Calculated properties

Zr19N20 (P-3m1) / r²SCAN / calculated VBM–CBM gap: 0.00 eV
α-AgVO3 (C2/c) / r²SCAN+rVV10 / calculated VBM–CBM gap: 1.97 eV
As₂O₅ (C2/c) / HSE / calculated VBM–CBM gap: 3.86 eV
RaBON (R-3c) / r²SCAN+D4 / calculated VBM–CBM gap: 2.76 eV
Ni7Pt (Fm-3m) / r²SCAN / calculated VBM–CBM gap: 0.00 eV
Si₂PS₄ (I-4) / HSE / calculated VBM–CBM gap: 3.70 eV
V₈BaO₂₁ (P-1) / HSE / calculated VBM–CBM gap: 2.41 eV
CsAlO₄Te (Cmc2₁) / r²SCAN / calculated VBM–CBM gap: 4.00 eV
CaZn2P2 (P-3m1) / evGW0 / calculated VBM–CBM gap: 1.88 eV
W₂TeS₃ (P3m1) / HSE / calculated VBM–CBM gap: 0.85 eV
GdIn31O48 (P1) / HSE / calculated VBM–CBM gap: 1.62 eV
ZnCd₄O₅ (R3m) / HSE / calculated VBM–CBM gap: 1.08 eV [experiment: Cd0.8Zn0.2O (alloy, Fm-3m): optical gap = 2.52 eV (film, Optical gap)]
CdK₂H₄ (Pnma) / HSE / calculated VBM–CBM gap: 4.90 eV
Ga₂LuKS₅ (P-4m2) / r²SCAN+rVV10 / calculated VBM–CBM gap: 0.47 eV
Ga₂Cd₂AgLiS₆ (Pc) / HSE / calculated VBM–CBM gap: 2.72 eV
Al₅NiO₉ (Cc) / r²SCAN+U / calculated VBM–CBM gap: 0.57 eV
LuCs₃H₆ (P-1) / HSE / calculated VBM–CBM gap: 3.71 eV
BaLaSiO3N (P212121) / HSE / calculated VBM–CBM gap: 4.30 eV
MgLi₆Te₄ (P4₂/nmc) / HSE / calculated VBM–CBM gap: 3.34 eV
TaLaO₄ (P2₁) / HSE / calculated VBM–CBM gap: 4.98 eV
SnFeRu₂ (Fm-3m) / r²SCAN / calculated VBM–CBM gap: 0.00 eV
Lu₂NaCsTe₄ (R-3m) / HSE / calculated VBM–CBM gap: 1.89 eV
Al₂Te₃ (P-3m1) / HSE / calculated VBM–CBM gap: 1.67 eV [experiment: Al2Te3 (phase not stated): band gap = 2.4 eV]
Zn2MnTe3 (Cmc21) / r²SCAN / calculated VBM–CBM gap: 1.92 eV